DFT results

Crystal & Space group & System & Theory & Resistivity from phonons at 300 K (in the basal plane) [μΩ cm] & Resistivity from phonons at 300 K (along c) [μΩ cm] & Electron-phonon coupling constant λ & Electrons' mean free path at 300 K [nm] & observed \\
\hline
TiP-type ZrAs & P63/mmc & at 2.5 GPa & PBEsol & 26.02 & 37.51 & 0.218 & 10.29 & ZrAs (P63/mmc) at ambient pressure: resistivity = 393 μΩ cm (powder, 300 K, four-lead) \\